Simulation summary

crystal	symmetry	functional	remark	result	measured
Mo (molybdenum)	-	LAK	-	v$_L$ 6.45 km s⁻¹; transverse sound velocity 3.48 km s⁻¹; Debye characteristic temperature 454 K	longitudinal speed of sound 6.552 km/s (cubic, 0 K), transverse speed of sound 3350 m/s (298 K), Debye temperature 450 K (bcc)
zircon-type scandium(III) phosphate	I4$_1$/amd, tetragonal	BLYP	the highest of several in any direction	longitudinal optical phonon frequency at the Γ point 1128 1/cm	-
Na$_2$O$_2$ (disodium peroxide)	P$\bar{6}$2m, hexagonal	revTPSS	-	computed band gap 2.07 eV	-
xenotime-type lutetium(III) phosphate	-	HSEsol	-	isotropic shear modulus 76.3 GPa; E$_{iso}$ 199 GPa; isotropic transverse contraction ratio 0.301; elastic tensor component C$_{11}$ 312 GPa; elastic tensor component C$_{12}$ 34.5 GPa; elastic tensor component C$_{13}$ 109 GPa	shear modulus 73.3 GPa (Hill average of elastic constants measured by Brillouin scattering), Young's modulus 192.1 GPa (Hill average of elastic constants measured by Brillouin scattering), Poisson's ratio 0.31 (Hill average of elastic constants measured by Brillouin scattering), C11 320 GPa (Brillouin scattering), C12 36 GPa (Brillouin scattering), C13 115 GPa (Brillouin scattering)